DFT results

1. MoVS4 [P-6m2], at 2 GPa: HSEsol highest spin magnetic moment among all atomic sites 1.096 μ_B
2. Ti3TaO8 [Immm]: r²SCAN magnetization M 0.1 μB/atom
3. MoWB₄ [P-3m1, trigonal], P-3m1 order with 0% unlike pairs: PBEsol density 9.879 g cm⁻³, average distance from each atom to its closest neighbor 1.932 Å, lattice parameter along the a axis 3.001 Å, unit-cell edge length c 27.84 Å
4. GaInO3 [R3c]: HSE06@PBE calculated minimum vertical band gap 3.032 eV [lab value: GaInO3 (β-Ga2O3 type, C2/m): band gap 3.3 eV (approximate)]
5. rhombohedral Al4C3 [R-3m], +3% biaxial strain in the (0001) plane: LDA calculated bandgap 1.3 eV [lab value: unstrained Al4C3 (R-3m): band gap 2.3 eV (single crystal, optical absorption)]
6. RuNi₂Ge [Fm-3m, cubic]: PET-OMat-S (machine-learned potential) cell volume per atom 12 Å3/atom
7. AgHf₂ [I4/mmm, tetragonal]: CHGNet 0.3.0 (machine-learned potential) (remark: doubtful: it relaxed to a cell whose proportions differ from the given one's by over 8%) lowest optical-branch frequency at the BZ center (negative for an imaginary mode) 73.22 cm-1
8. Nb₃TaN₄ [C2, monoclinic], C2 order with 38% unlike pairs: PBEsol cell volume per atom 11 Å3/atom
9. Au3InGa2C3 [P-62m]: PET-MAD-S 1.6 (machine-learned potential) cell volume per atom 16 Å3/atom
10. Al₄Ga₄As₇Sb [Pm, monoclinic]: HSE06@PBE calculated bandgap 1.2 eV
11. B2 CoAl [Pm-3m]: r²SCAN electronic density of states near the Fermi level (within about 0.2 eV) 0.359 states/eV per atom, average v_F 3.278 10⁵ m/s, polarization-averaged intraband plasma energy 3.844 eV, direction-averaged ρλ 19.24 10⁻¹⁶ Ω m²
12. WCa₃O₆ [R-3, rhombohedral], -1% biaxial strain in the (0001) plane: HSE06@PBE calculated minimum vertical band gap 5.263 eV